Simulation summary

BaGdS₂ (space group R-3m) (ε_biax = -3.6% in the (0001) plane, all other strains zero) was studied in DFT (r2SCAN), where its calculated energy band gap equals 0.00 eV. Within hybrid DFT (HSE06), FeGaRu (space group Amm2) is found to have a calculated energy band gap of 0.00 eV. Within r²SCAN+D3(BJ), SSb₂Te₂ (space group Cm) (under 1.5 GPa) is found to have a longest center-to-vertex distance in the Te coordination polyhedron of 3.266 Å and a change in cell volume of -5.751 %. NaLiRu2O6 (space group C2) was studied in vdW-DF2, where its average DOS within approximately ±0.2 eV of the Fermi level equals 0.419 states/eV per atom. Sb₂TaTi₅ (space group P-4m2) (-1% strain applied along the [001] axis) was studied in v2-sregTM, where its calculated energy band gap equals 0.00 eV. Within DFT-PBEsol, Pb4CdS5 (space group R-3m) is found to have a heat of formation of -0.54 eV atom⁻¹. CsIn₃ (space group I-4m2) (-1% strain applied along the [001] axis) was studied in DFT (r2SCAN), where its strain energy Es equals 0.642 meV per atom and its tension-positive uniaxial stress equals -0.548 GPa. Within hybrid DFT (HSE06), B₁₂Zr (space group Fm-3m) (ε_biax = -1.2% in the (111) plane) is found to have a mean atomic volume of 7.5 Å³ per atom. Experiment gives unstrained B12Zr (Fm-3m) a volume of 7.81 Å³/atom (140 K, diffraction). Within DFT-PBEsol, N₂SnZn (space group Pna2₁) (lattice parameters set to ZnGeN₂ values) is found to have a hole eff. mass (directional harmonic avg.) of 0.251 m₀. Ca2AgPd3Al4 (space group P-4m2) was studied in DFT (LDA) (remark: doubtful: it includes the strain energy of another functional's geometry), where its heat of formation equals -0.66 eV atom⁻¹. K₄S₄Th (space group C2/m) was studied in mBEEF, where its me* equals 0.84 m₀. Within r²SCAN+D3(BJ), Hf2Zr2NbS10 (space group P3m1) (+1% biaxial strain in the (0001) plane) is found to have an ε⊥ (normal to the (0001) plane) of -0.440 %.